Task: estimate the PBE+D3 result for rock-salt lanthanum monotelluride (Fm-3m, #225).
Answer: electronic DOS in a window of about ±0.2 eV centered on the Fermi energy 0.701 states/eV per atom, average band velocity magnitude at E_F 6.359 10⁵ m/s, ħω_p (directional average) 4.904 eV and ρ_0λ averaged over transport directions 13.89 10⁻¹⁶ Ω m²

Task: estimate the DFT-PBEsol result for NbZr3C4 (R-3m, #166) (ε_biax = -1% in the (0001) plane).
Answer: volume 12.1 A^3/atom

Q: What does rigid-ion Morse (force field) give for rutile stannic oxide (P42/mnm, #136) (starting from the rutile prototype)?
A: The volume is 12.0 A^3/atom.
In the lab, it shows a volume of 11.92 Å³/atom (diffraction).

Task: estimate the DFT-r2SCAN result for HgNaP (P4/nmm, #129) (remark: doubtful).
Answer: electronic DOS in a window of about ±0.2 eV centered on the Fermi energy 0.044 states/eV per atom

Q: What does rSCAN give for GaPtLi2 (F-43m, #216)?
A: The volume is 13.6 A^3/atom.
Measurements on it find a volume of 13.97 Å³/atom (diffraction).

Q: What does GFN1-xTB (tight binding) give for fluorite-type cobalt disilicide (ε_biax = +1.6% in the (001) plane) (remark: without LO-TO splitting)?
A: The highest Γ-point phonon frequency is 334 1/cm.

Task: estimate the DFT-PBEsol result for Al2ScGaO6 (R3, #146) (ε_biax = +2% in the (0001) plane).
Answer: volume 9.7 A^3/atom

Task: estimate the DFT-PBEsol result for magnesium sulphide (P63mc, #186) (at a pressure of 1.5 GPa).
Answer: volume 22.0 A^3/atom
Experimentally, MgS (Fm-3m) at ambient pressure has a volume of 17.61 Å³/atom (diffraction).

Task: estimate the DFT-PBE result for Al3Y2BN6 (P3m1, #156).
Answer: volumetric mass density 3.980 g/cm³, nearest-neighbor distance averaged over all atoms 1.892 angstrom, lattice parameter a 3.263 angstrom, c lattice constant 15.99 angstrom and Y-site bond length averaged over the 4 nearest neighbours 2.175 angstrom

Task: estimate the TPSS result for ordered Ba0.5Sr0.5H2 (P4/mmm, #123).
Answer: m_e* 0.53 mₑ

Task: estimate the DFT-PBE result for ordered Sn0.5Ge0.5Se (R-3m, #166).
Answer: volume 25.1 A^3/atom

Task: estimate the rSCAN result for Ge2As2Te5 (P-3m1, #164) (ε_biax = +0.8% in the (0001) plane).
Answer: theoretical E_gap 0.24 eV

Task: estimate the PBE+D3(BJ) result for WMoSe2Te2 (P3m1) (-0.8% uniaxial strain along [1-100]) (remark: without LO-TO splitting).
Answer: highest Γ-point phonon frequency 321 1/cm

Q: What does rSCAN give for InBe3PSb2 (P-6m2, #187)?
A: The electronic DOS in a window of about ±0.2 eV centered on the Fermi energy is 0.230 states/eV per atom.

Task: estimate the DFT-PBEsol result for ZnCd5S6 (P3m1, #156) (ε_biax = +1% in the (0001) plane).
Answer: volume 24.0 A^3/atom

Q: What does r²SCAN+rVV10 give for WTaN2 (P3m1, #156)?
A: The electronic DOS in a window of about ±0.2 eV centered on the Fermi energy is 0.583 states/eV per atom.

Q: What does r²SCAN+rVV10 give for AlBNP (Amm2, #38) (remark: doubtful)?
A: The electronic DOS in a window of about ±0.4 eV centered on the Fermi energy is 0.106 states/eV per atom.

Task: estimate the DFT-PBE result for Li2MnNb3O8 (R3m) (remark: doubtful: it includes the strain energy of another functional's geometry).
Answer: E_f -2.27 eV/atom

Q: What does DFT-PBEsol give for GaYScN3 (Cm, #8)?
A: The theoretical smallest valence-to-conduction band gap at the same k-point is 1.736 eV.

Task: estimate the DFT-r2SCAN result for CuPb2TeO6 (I4/m, #87) (ε_biax = -1% in the (001) plane).
Answer: lattice parameter a 5.356 angstrom, c lattice constant 8.981 angstrom, volumetric mass density 9.044 g/cm³, nearest-neighbor distance averaged over all atoms 2.084 angstrom, distance from oxygen to the closest atom in its first coordination shell 1.932 angstrom and longest O bond length in the first coordination shell 1.951 angstrom

Q: What does DFT-PBE give for Mg2Cd3ZnTe6 (C222) (+0.5% uniaxial strain along [100])?
A: The theoretical E_gap is 1.16 eV.

Q: What does PBE+D3(BJ) give for TaWS2Se2 (P3m1)?
A: The volumetric mass density is 8.432 g/cm³, the nearest-neighbor distance averaged over all atoms is 2.480 angstrom, the lattice parameter a is 3.288 angstrom, the c lattice constant is 12.34 angstrom and the Ta-site bond length averaged over the 6 nearest neighbours is 2.516 angstrom.

Q: What does DFT-r2SCAN give for MnNa3K3O4 (P63mc, #186)?
A: The largest atomic spin magnetic moment is 4.350 μB.

Task: estimate the DFT-PBE result for Ga2AlN3 (P3m1) (at 12 GPa).
Answer: lattice parameter a 3.127 angstrom, c lattice constant 15.21 angstrom, volumetric mass density 5.377 g/cm³, nearest-neighbor distance averaged over all atoms 1.899 angstrom, distance from gallium to the closest atom in its first coordination shell 1.916 angstrom and longest Ga bond length in the first coordination shell 1.944 angstrom